HSE06 hybrid DFT predicts that Cu₅Si [P6̄2m] (uniaxial strain ε = -1% along [112̄0]) (remark: without LO-TO splitting) has a maximum zone-center phonon frequency (no LO-TO splitting) of 277 cm-1. r2SCAN meta-GGA gives Nb₂PdPt₅ [C222] an enthalpy of formation of -0.68 eV per atom. MACE-MPA-0 (machine-learned potential) gives Ti₂InC MAX phase (remark: without LO-TO splitting) a maximum zone-center phonon frequency (no LO-TO splitting) of 521 cm-1. PET-OMat-S (machine-learned potential) predicts that Ba3Sb2O8 [R-3m] (-2.4% biaxial strain in the (0001) plane) has an E_strain of 6.300 meV atom⁻¹ and a direction-averaged in-plane stress σip (positive for tension) of -2.401 GPa. r2SCAN+D4 predicts that CsAsH [P1̄] has a cell volume per atom of 28.7 A^3/atom. HSE06 hybrid DFT gives Hg₂Mg₄SeTe₅ [P3m1] (uniaxial strain ε = -1.6% along [112̄0]) a theoretical band gap of 0.66 eV. r2SCAN meta-GGA predicts that TaNb₂Cr₂Mo [Cmmm] ((010) biaxial strain, ε = -2.4%) has a lowest zone-center optical phonon frequency (negative if imaginary) of 78.79 cm-1. r2SCAN meta-GGA gives Cu2ZnGeTe2S2 [Fmm2] a crystallographic density Dx of 5.358 g/cc, an average nearest-neighbor distance of 2.384 Å, an a-axis lattice constant of 7.925 Å, a b-axis lattice constant of 8.092 Å, a unit-cell edge length c of 11.30 Å and a mean separation ⟨d⟩ between tellurium and its 4 closest neighbors of 2.580 Å. r2SCAN meta-GGA predicts that CaCu₂P₂ [I4/mmm] has a cell volume per atom of 15.5 A^3/atom. HSE06 hybrid DFT predicts that Cu2STe [P-4m2] (+0.8% biaxial strain in the (100) plane) has a theoretical band gap of 0.00 eV. r2SCAN meta-GGA gives Cd2Zn3S2Se3 [Imm2] (-2.25% uniaxial strain along [010], other dimensions held) an average nearest-neighbor distance of 2.444 Å, a minimum first-shell coordination distance d_min of S of 2.349 Å and a maximum first-shell bond length around sulfur of 2.520 Å. DFT (PBEsol) gives LuFCl2 [C2/c] an electron effective mass of 0.93 m_e. r2SCAN meta-GGA gives LaCuAlSi₂ [I4mm] a crystallographic density Dx of 5.152 g/cc, an average nearest-neighbor distance of 2.594 Å, an a-axis lattice constant of 4.347 Å, a unit-cell edge length c of 9.740 Å and an average Cu-site bond length (5 nearest neighbors) of 2.429 Å. DFT (PBEsol) gives YScO₃ [Imma] a theoretical band gap of 3.57 eV. In experiments on YScO3 (phase not stated), the band gap is 5.8 eV (film, co-sputtered on Ge). r2SCAN meta-GGA gives δ′-Ti₂N [I4₁/amd] ((100) biaxial strain, ε = -2%) a mean density of states in a window of roughly ±0.2 eV centred on EF of 0.443 states/eV per atom, an E_strain of 12.48 meV atom⁻¹ and a direction-averaged in-plane stress σip (positive for tension) of -8.102 GPa. PET-OMat-S (machine-learned potential) gives h-MgO [P6₃/mmc] (at 2 gigapascals) a cell volume per atom of 11.2 A^3/atom. In the lab, MgO (Fm-3m) at ambient pressure shows a volume of 9.35 Å³/atom (300 K, diffraction). DFT-LDA gives BaSrBi₂B₂S₈ [Cm] a hole effective mass (harmonic mean over directions) of 0.558 m_e. DSH predicts that K₂LaAgI₆ [P3̄m1] has a theoretical band gap of 4.75 eV. DFT-LDA predicts that MgHg₃TeSe₃ [Cm] has an enthalpy of formation of -0.39 eV per atom. DFT (PBEsol) predicts that La₂CF₂ [P3̄m1] has a cell volume per atom of 17.7 A^3/atom. DFT (PBEsol) predicts that InCl [Cmcm] has an a-axis lattice constant of 4.246 Å, a b-axis lattice constant of 11.90 Å, a unit-cell edge length c of 4.365 Å, a crystallographic density Dx of 4.526 g/cc, an average nearest-neighbor distance of 2.827 Å and a mean separation ⟨d⟩ between chlorine and its 5 closest neighbors of 3.042 Å. As measured, it has a density of 4.18 g/cm³ (red form). OFR2 predicts that NiAuIn4 [P4/mmm] has a cell volume per atom of 21.1 A^3/atom. PET-OMat-S (machine-learned potential) gives InGa₃BAs₅ [R3m] a C44 of 32.19 GPa, a VRH Poisson's ratio of 0.263, an empirical Vickers hardness estimate of 5.291 GPa, a polycrystalline longitudinal elastic wave velocity vl of 4.602 km s⁻¹, a shear sound speed (polycrystalline) of 2.610 km s⁻¹ and a Debye temperature ΘD from the average sound velocity of 304.2 K. HSE06 hybrid DFT gives Ta6NiPt [Pm-3] (remark: without LO-TO splitting) a maximum zone-center phonon frequency (no LO-TO splitting) of 279 cm-1. r2SCAN+rVV10 gives ZrAuGa [F4̄3m] (uniaxial strain ε = +1.5% along [001]) a cell volume per atom of 20.4 A^3/atom. PET-OMat-S (machine-learned potential) predicts that In₂Ga₂NAs₃ [P3m1] has an enthalpy of formation of 0.02 eV per atom. rVV10 gives ScIn₂SbTe₆ [Pm] an enthalpy of formation of -0.45 eV per atom. DFT (PBEsol) predicts that SrCaS₂ [P4/mmm] has a cell volume per atom of 24.5 A^3/atom. HSE06 hybrid DFT predicts that W₃Mo₆Mn₂Cr [Imm2] has an enthalpy of formation of 0.48 eV per atom. HSE06 hybrid DFT gives Nb₄Al₃ [P6/mmm] a lowest zone-center optical phonon frequency (negative if imaginary) of 112.0 cm-1. DD-RSH-CAM predicts that HfZrO₄ [P4̄2₁m] (same cell size and shape as HfTiO₄) has a theoretical minimum direct band gap of 6.902 eV. HSE06 hybrid DFT predicts that BeHg₃Se₂Te₂ [Cmm2] has a theoretical minimum direct band gap of 0.846 eV and a hole effective mass (harmonic mean over directions) of 0.669 m_e.